First-principles data

Experimentally, ZnSnO3 (R-3) has a band gap of 3.7 eV (powder, optical absorption). According to HSE06@PBE, ZnSnO3 (zinc tin oxide) [R32, #155] has a computed E_g^dir of 3.066 eV.

At the HSE06@PBE level, ordered Na0.5Li0.5Ta0.5Nb0.5O3 [R3, #146] shows a computed E_g^dir of 6.206 eV.

Experiment gives ZnO (P63mc) a band gap of 3.2 eV (300 K). At the HSE06@PBE level, ZnO (zinc oxide) [P63/mmc, #194] shows a computed E_g^dir of 2.374 eV.

At the DFT-LDA level, ordered Sc0.25Ga0.25Al0.5N [P3m1, #156] shows a computed E_g^dir of 3.103 eV.

At the RPBE level, zinc-blende Si0.5Ge0.5 [F-43m, #216] shows a computed E_g^dir of 1.179 eV.

At the HSE06@PBE level, ZrS2 (zirconium sulfide) [Pca21, #29] (+0.75% uniaxial deformation along [100]) shows a computed E_g^dir of 2.223 eV.

When unstrained GaN (wurtzite, P63mc) is measured, the band gap is 3.4 eV (optical). At the GW (G0W0@PBEsol) level, GaN (gallium nitride) (biaxially strained by +1.6% in the (10-10) plane) shows a computed E_g^dir of 2.525 eV.

At the HSE06@PBE level, Al2AsSb [R3m] (+0.8% biaxial strain in the (10-10) plane) shows a computed E_g^dir of 0.881 eV.

At the r²SCAN0 level, AsSbSe3 [Pnma, #62] shows a computed E_g^dir of 1.760 eV.

At the HSE06@PBE level, Sr2HfZrO6 [P4/mmm] shows a computed E_g^dir of 5.377 eV.

According to r2SCAN meta-GGA, ordered Zn0.5Cd0.5Te [P-4m2, #115] (at 3 GPa) has a computed E_g^dir of 1.572 eV.

Experiment gives AlN (F-43m) a smallest direct gap of 5.93 eV (film, spectroscopic ellipsometry). At the GW (G0W0@PBEsol) level, AlN [F-43m] shows a computed E_g^dir of 5.825 eV.

At the HSE06@PBE level, Mg3Al2N4 [C2/c] (+3% biaxial strain in the (100) plane) shows a computed E_g^dir of 3.597 eV.

According to HSE06@PBE, SnHfSi2O8 [Pm, #6] (biaxially strained by +3% in the (001) plane, cell otherwise fixed) has a computed E_g^dir of 3.832 eV.

As measured, SiC (3C, F-43m) has a smallest direct gap of 6.0 eV (298 K). According to HSE03, 15R-SiC [R3m] has a computed E_g^dir of 4.064 eV.

At the HSE06@PBE level, ordered Sn0.5Ge0.5Sb2Te4 [C2/m, #12] (remark: doubtful: the step to a band edge, which was taken from another method's bands, may not hold here) shows a computed E_g^dir of 0.345 eV.

At the HSEsol level, CdZnV2S7 (cadmium zinc vanadium sulfide) [C2, #5] shows a computed E_g^dir of 1.323 eV.

According to HSE06 hybrid DFT, Sc2Ge2Te5 [P-3m1, #164] has a computed E_g^dir of 1.068 eV.

At the HSE06@PBE level, SnGeO3 [C2/c] shows a computed E_g^dir of 2.677 eV.

Experimentally, Y2O3 (Ia-3) has a band gap of 5.6 eV (approximate). According to HSE06@PBE, C-type Y2O3 has a computed E_g^dir of 5.676 eV.

At the DFT (PBEsol) level, MgSn2O5 (magnesium tin oxide) [Cmcm, #63] shows a computed E_g^dir of 1.630 eV.

According to HSE06 hybrid DFT, ordered ZnS0.5Te0.5 [P3m1, #156] (shear strain of +3.38% between the [1-100] and [11-20] directions) has a computed E_g^dir of 1.196 eV.

According to GW (G0W0@LDA), InBN2 [P3m1, #156] has a computed E_g^dir of 1.612 eV.

In experiments on MgO (Fm-3m), the band gap is 7.7 eV (approximate). According to GW (G0W0@PBE), MgO (magnesium oxide) has a computed E_g^dir of 7.203 eV.

At the HSE06 hybrid DFT level, ordered In0.75Al0.25Sb0.75As0.25 [Pm, #6] (+3.6% uniaxial deformation along [010]) (remark: doubtful: the gap is so narrow that the bands may be crossed or inverted) shows a computed E_g^dir of 0.137 eV.

At the HSE06@PBE level, BaAl2ZrO6 (barium aluminum zirconium oxide) [R32, #155] (at 4.5 GPa) shows a computed E_g^dir of 5.090 eV.

In the lab, GaAlO3 (alloy, R-3c) shows a band gap of 6.45 eV (film, XPS energy-loss onset). According to DFT (PBE), GaAlO3 (gallium aluminum oxide) [R3c, #161] (biaxially strained by -0.75% in the (0001) plane) has a computed E_g^dir of 4.164 eV.

According to LAK, ordered Hf0.75Zr0.25O2 [Cmmm, #65] (at 7.5 GPa) has a computed E_g^dir of 4.234 eV.

According to DFT (PBEsol), Zn4Te2SSe [Amm2] has a computed E_g^dir of 0.835 eV.

When ZrBaO3 (Pm-3m) is measured, the smallest direct gap is 5.3 eV (cubic perovskite, Gamma-Gamma). According to DFT-LDA, cubic perovskite ZrBaO3 has a computed E_g^dir of 3.304 eV.

At the DFT (PBE) level, SrPbTi2O6 (strontium lead titanium oxide) [P4/mmm, #123] (biaxially strained by +2.4% in the (001) plane, cell otherwise fixed) shows a computed E_g^dir of 1.889 eV.

At the PBEsol0 level, CuPt-ordered Ga0.5Al0.5As (+0.75% uniaxial deformation along [0001]) (remark: doubtful: the k-mesh, or the interpolation on it, may be too coarse) shows a computed E_g^dir of 2.274 eV.